Calculated properties

crystal, space group, case, theory, remark, result, measured
Y2HfNbO7, Cm, -, AM05, doubtful: it includes the strain energy of another functional's geometry, formation enthalpy -3.33 eV/atom, -
MgZn3O4, P3m1, +2% uniaxial strain along [0001], DFT-PBEsol, -, "directionally averaged hole effective mass (harmonic mean) 0.615 m₀; E(ε) − E(0) 1.904 meV/atom; σ (uniaxial, tension positive) 2.796 GPa", -
anti-rutile Ti2N, -, "+3% strain along the [100] axis, no transverse cell relaxation", DFT-PBE, -, lowest zone-centre optic mode frequency (negative when imaginary) 83.31 cm^-1, -
RuNbN2, P3m1, -, DFT-PBE, -, density of states N(E) averaged over approximately E_F ± 0.2 eV 0.400 states/eV per atom; Fermi velocity averaged over the Fermi surface 5.266 10⁵ m/s, -
ordered Ga0.5Al0.5P0.5Sb0.5, P3m1, -, PET-MAD-S 1.6 (machine-learned potential), -, Hill shear modulus 33.63 GPa; Young's modulus E in the Hill approximation 84.97 GPa; stiffness matrix element C11 102.2 GPa; stiffness matrix element C12 38.74 GPa; stiffness matrix element C13 30.05 GPa; stiffness matrix element C33 139.3 GPa, -
Bi2GaSbTe6, -, "nanosheet, in the Bi2InSbTe6 lattice", hybrid DFT (HSE06), -, electron affinity 4.33 eV, -
WZ InP, -, "+2% strain along the [0001] axis, no transverse cell relaxation", r²SCAN+D4, without LO-TO splitting, ω_max(Γ) 324 cm^-1, "InP (F-43m): highest zone-centre phonon 304 cm⁻¹ (at room temperature, by Raman scattering, on a single crystal)"
Ba3ZrTi2O9, P4mm, at 15 GPa, GLLB-SC, -, calculated E_gap 4.02 eV, -
Sc3In2AlN6, C2/m, +3% biaxial strain in the (001) plane, DFT (LDA), -, directionally averaged hole effective mass (harmonic mean) 0.594 m₀, -
Mg4CdCuO6, P2/m, -, PET-OMat-S (machine-learned potential), without LO-TO splitting, ω_max(Γ) 593 cm^-1, -
WS2, -, "nanosheet, in the WSe2 lattice", rev-vdW-DF2, -, IP 5.75 eV, -
ordered Ba0.5Sr0.5TiO3, R3m, -, DFT-PBEsol, -, volume per atom 12.3 Å³/atom, -
TiSi, Pm-3m, at 1.5 gigapascals, DFT-PBE, without LO-TO splitting, ω_max(Γ) 269 cm^-1, -
Ta6NbC7, R-3m, at 9 gigapascals, RPBE, -, density of states N(E) averaged over approximately E_F ± 0.4 eV 0.301 states/eV per atom, -
Al2Bi2Te3, R-3m, -, LDA (VWN), -, density of states N(E) averaged over approximately E_F ± 0.2 eV 0.277 states/eV per atom, -
ordered CdSe0.5Te0.5, R3m, "(0001) plane strained biaxially by +3%, remaining dimensions unchanged", DFT-PBEsol, -, mean nearest-neighbor separation 2.729 Å; shortest Cd–neighbor distance in the first coordination shell 2.668 Å; maximum distance from Cd to its first-shell neighbors 2.849 Å, -
RuGe2, Cmce, -, revTPSS, -, density of states N(E) averaged over approximately E_F ± 0.4 eV 0.586 states/eV per atom, -
ordered Cd0.5Zn0.5Se, P-4m2, -, DFT-PBEsol, -, lattice parameter a 4.124 Å; unit-cell parameter c 5.921 Å; ρ 5.535 g/cc; mean nearest-neighbor separation 2.500 Å, -
ZnTe, F-43m, -, DFT-PBE, -, volume per atom 29.5 Å³/atom, volume 28.22 Å³/atom (diffraction)
RuNb4VN6, P3m1, -, MACE-MPA-0 (machine-learned potential), -, volume per atom 10.7 Å³/atom, -
LiPt7, Fm-3m, -, DFT-PBEsol, -, "Voigt-Reuss-Hill Poisson ratio ν_VRH 0.335; speed of sound (longitudinal, polycrystalline) 4.418 km/s; polycrystalline transverse sound velocity 2.199 km/s; Debye temperature (elastic) 301.1 K", -
1T-MoTe2, -, -, rev-vdW-DF2, -, formation enthalpy -0.08 eV/atom, "MoTe2 (P21/m): formation enthalpy -84 kJ/mol (powder, 298.15 K, quoted from O'Hare and Hope)"
Mo4S5SeTe2, Cm, -, DFT-PBE, -, effective mass of electrons 0.68 m₀, -
TiW, Pm-3m, "+1% biaxial strain in the (001) plane, other dimensions held", DFT-PBE, -, calculated E_gap 0.00 eV, -